First-principles data

Formula; Symmetry; Functional; Result; lab value
gallium sesquitelluride; Cc, no. 9; r2SCAN with independent particles and HSE06's gap; "independent-particle electronic dielectric constant 9.35; difference in optical absorption threshold between polarizations 0.32 eV; theoretical maximum solar cell efficiency for a film 500 nm thick 22.1 %; α at λ = 589 nm 10.59 per μm"; -
CuZnAl; F4̄3m, no. 216; r²SCAN; net magnetic moment μ 0.00 μB per atom; -
half-Heusler LiMgP; F-43m; r²SCAN; calculated energy gap 1.90 eV; optical gap 2.43 eV (taken as a direct gap, at an unstated temperature)
ZnGeP₂S₆; R3, no. 146; r²SCAN; ΔH_f -0.38 eV/atom; -